Within MACE-MPA-0 (machine-learned potential), Ga4B2As3Sb3 (P3m1) (+1% biaxial strain in the (0001) plane) (remark: without LO-TO splitting) is found to have a highest phonon wavenumber at q = 0 (without LO–TO splitting) of 445 1/cm. In the lab, unstrained SiC (3-layer polytype, F-43m) shows a highest zone-centre phonon of 795 cm⁻¹ (Raman). 8H-SiC (P63mc) (-1.5% uniaxial strain along [1-100]) was studied in r2SCAN (remark: without LO-TO splitting), where its highest phonon wavenumber at q = 0 (without LO–TO splitting) equals 972 1/cm. Ru$_2$GaV (P4/mmm, no. 123) was studied in PBEsol (remark: without LO-TO splitting), where its highest phonon wavenumber at q = 0 (without LO–TO splitting) equals 275 1/cm. W2ZrTiN4 (P3m1) was studied in PET-OMAD-S (machine-learned potential) (remark: without LO-TO splitting), where its highest phonon wavenumber at q = 0 (without LO–TO splitting) equals 666 1/cm.